Calculated properties

r2SCAN+U with independent particles and HSE06's gap predicts that ilmenite-type NiTiO₃ (on the r2SCAN+U structure) has a high-frequency dielectric constant ε_∞ of 5.04.

PBE+D3 predicts that LiBa₄Ga₅Se₁₂ (space group P-42₁c) has a length of lattice vector a of 13.593 angstrom and a c-axis lattice parameter of 6.501 angstrom. When it is measured, a = 13.591, c = 6.515 Å (93 K, diffraction).

HSE06+D3 predicts that half-Heusler ZrCoSb (space group F-43m) has a length of lattice vector a of 5.942 angstrom. Experimentally, ZrCoSb (F-43m) has a = 6.068 Å (MgAgAs type (half-Heusler)).

revTPSS predicts that olivine-type Mg₂GeSe₄ has a length of lattice vector a of 13.507 angstrom, a lattice parameter b of 7.857 angstrom and a c-axis lattice parameter of 6.347 angstrom.

optB86b-vdW predicts that GdFe3(BO3)4 (space group R32) (remark: in its own antiferromagnetic order) has a net magnetization of 0.00 μ_B/atom.

r2SCAN+D3 gives hexagonal CrSi₂ a length of lattice vector a of 4.341 angstrom and a c-axis lattice parameter of 6.283 angstrom. Experimentally, it has a = 4.42 Å (γ hP9).

BLYP gives Y-124 (Ba₂YCu₄O₈) a formation energy per atom of -1.78 eV per atom.

vdW-DF2 gives mullite-type Bi₂Ga₄O₉ a c33 of 179 GPa, a c44 of 54.6 GPa and a c66 of 62.6 GPa.